Simulation summary

Formula; Symmetry; Case; Method; Remark; Result; expt.
TiSi3C4; Amm2, No. 38; under uniaxial strain of +1.5% in the [010] direction; GFN1-xTB (tight binding); -; "E_strain 1.964 meV per atom; applied uniaxial stress (σ > 0 for tension) 3.701 GPa"; -
SrScCuTe3; P21/m; -; PET-OMat-S (machine-learned potential); -; bulk modulus B0 37 GPa; -
MnCo5Pt2; I4/mmm; -; MS-B86bl; doubtful: it includes the strain energy of another functional's geometry; formation energy per atom -0.20 eV atom⁻¹; -
LuWN3; Ama2, No. 40; -; r²SCAN; -; mean atomic volume 14.2 A^3/atom; -
B2 ruthenium monoaluminide; Pm-3m, No. 221; (110) plane strained biaxially by +0.75%; vdW-DF3-opt2; -; mean atomic volume 13.5 A^3/atom; unstrained RuAl (Pm-3m): volume = 13.39 Å³/atom (diffraction)
BaAgZn2Ga; Imm2; at 2 GPa; MACE-MPA-0 (machine-learned potential); -; mean atomic volume 22.3 A^3/atom; -
Hg2Cd4SeTe5; P3m1; -; PET-OMat-S (machine-learned potential); -; "frequency of the lowest Γ-point optical mode (negative values denote imaginary frequencies) 16.24 cm^-1; κl,avg (300 K) 1.496 W/mK; phonon thermal conductivity perpendicular to the c-axis at 300 K 1.483 W/mK; lattice thermal conductivity parallel to c (300 K) 1.521 W/mK; average κL at 300 K (isotopically pure) 1.504 W/mK"; -
Be5Zr; P6/mmm, No. 191; -; PET-OMAD-S (machine-learned potential); without LO-TO splitting; ω_max(Γ) 695 cm^-1; -
BaLaAg2Sb2; P-3m1, No. 164; at the lattice parameters of BaLaPd2Sb2; vdW-DF3-opt2; -; calculated electronic band gap 0.00 eV; -
Ti3Sb; Pm-3m, No. 221; -; DFT-LDA; -; formation energy per atom -0.38 eV atom⁻¹; -
magnesium metagermanate (MgGeO3); P21/m, No. 11; -; r2SCAN+D3(BJ); -; calculated minimum vertical band gap 4.095 eV; MgGeO3 (Pbca): optical gap = 5.68 eV (polycrystal, 295 K, diffuse reflectance)
BeAg2TiS4; I-42m, No. 121; under uniaxial strain of -1% in the [100] direction; HSE; -; frequency of the lowest Γ-point optical mode (negative values denote imaginary frequencies) 52.00 cm^-1; -
WSeTe; C2/m; -2% biaxial strain in the (100) plane; SCAN; -; density of states within about 0.2 eV of the Fermi energy 0.244 states/eV per atom; -
cadmium diarsenide (CdAs2); I4122, No. 98; (110) plane strained biaxially by -3%; HSE; -; frequency of the lowest Γ-point optical mode (negative values denote imaginary frequencies) 50.41 cm^-1; -
CoPdZn2N; P4/mmm, No. 123; -; MACE-MPA-0 (machine-learned potential); without LO-TO splitting; ω_max(Γ) 755 cm^-1; -
yttrium indate (YInO3); Pna21, No. 33; -; SCAN+rVV10; doubtful: it includes the strain energy of another functional's geometry; formation energy per atom -2.93 eV atom⁻¹; -
VIr2Zn; P4/mmm, No. 123; -; AM05; -; mean atomic volume 13.5 A^3/atom; -
barium monoselenide (BaSe); P63/mmc, No. 194; -; GW (G0W0@HSE06); -; calculated minimum vertical band gap 3.523 eV; BaSe (phase not stated): smallest direct gap = 3.66 eV (2 K, at X)
Ir2Mg3; P-3m1, No. 164; -; HSE; -; density of states within about 0.2 eV of the Fermi energy 0.388 states/eV per atom; -
In4Al2As3P3; P3m1, No. 156; -; r²SCAN; -; "crystallographic density Dx 4.563 g/cm^3; mean nearest-neighbour distance 2.489 angstrom; lattice parameter a 4.135 angstrom; c 20.42 angstrom; mean distance between the phosphorus site and the 4 closest atoms 2.519 angstrom"; -
HfPtNi2; P4/mmm; -; BEEF-vdW; -; mean atomic volume 14.3 A^3/atom; -
AgSn2; Fm-3m; on the lattice of CuSn2; GGA-PBEsol; without LO-TO splitting; ω_max(Γ) 158 cm^-1; -
KAsS2; P-3m1, No. 164; -; GGA-PBEsol; -; "mh* (harmonic average over directions) 0.880 m_0; isotropic shear modulus μ (Hill approximation) 29.15 GPa; Hill-averaged Young's modulus 73.16 GPa; elastic stiffness constant C11 90.73 GPa; elastic stiffness constant C12 29.82 GPa"; -
Rh3Pt3Au2Zn4; I4/mmm; -2.4% uniaxial strain along [001]; r²SCAN; without LO-TO splitting; ω_max(Γ) 240 cm^-1; -
Al2SiTe; I-42d, No. 122; -; PBE0; -; bulk modulus B0 59 GPa; -
TiRh2Cu; P4/mmm; -; GGA-PBEsol; -; "density of states within about 0.2 eV of the Fermi energy 0.909 states/eV per atom; mean Fermi velocity ⟨vF⟩ 2.735 10⁵ m/s; isotropic shear modulus μ (Hill approximation) 97.09 GPa; Hill-averaged Young's modulus 254.9 GPa; elastic stiffness constant C11 323.6 GPa; elastic stiffness constant C12 162.1 GPa"; -
ordered Hg0.5Zn0.5Se; P-4m2, No. 115; -; PET-MAD-S 1.6+D3(BJ) (machine-learned potential); -; "frequency of the lowest Γ-point optical mode (negative values denote imaginary frequencies) 28.61 cm^-1; κl,avg (300 K) 1.605 W/mK; phonon thermal conductivity perpendicular to the c-axis at 300 K 1.895 W/mK; lattice thermal conductivity parallel to c (300 K) 1.024 W/mK; average κL at 300 K (isotopically pure) 1.617 W/mK"; -
Al3PSb2; I-4m2, No. 119; (001) plane strained biaxially by -4.5%; TASK; -; calculated minimum vertical band gap 1.662 eV; -
TaIn2; P4/mmm, No. 123; -; r²SCAN; -; "lattice parameter a 2.990 angstrom; c 7.202 angstrom; crystallographic density Dx 10.59 g/cm^3; mean nearest-neighbour distance 2.892 angstrom; mean interatomic distance between tantalum and its 12 nearest neighbouring atoms 3.021 angstrom"; -
MgCd2HgSe4; Pmm2, No. 25; -; GGA-PBEsol; -; "frequency of the lowest Γ-point optical mode (negative values denote imaginary frequencies) 25.99 cm^-1; κl,avg (300 K) 1.883 W/mK; average κL at 300 K (isotopically pure) 1.901 W/mK"; -
Na3TiCo2O6; C2/m, No. 12; -; r²SCAN; -; "crystallographic density Dx 4.423 g/cm^3; mean nearest-neighbour distance 2.078 angstrom; lattice parameter a 5.238 angstrom; cell parameter along the b axis 8.899 angstrom; c 5.602 angstrom; ∠(a, c) of the conventional cell 108.0 deg"; -
LiCu2SbS4; I-42m; -; RPA@r2SCAN; -; formation energy per atom -0.61 eV atom⁻¹; -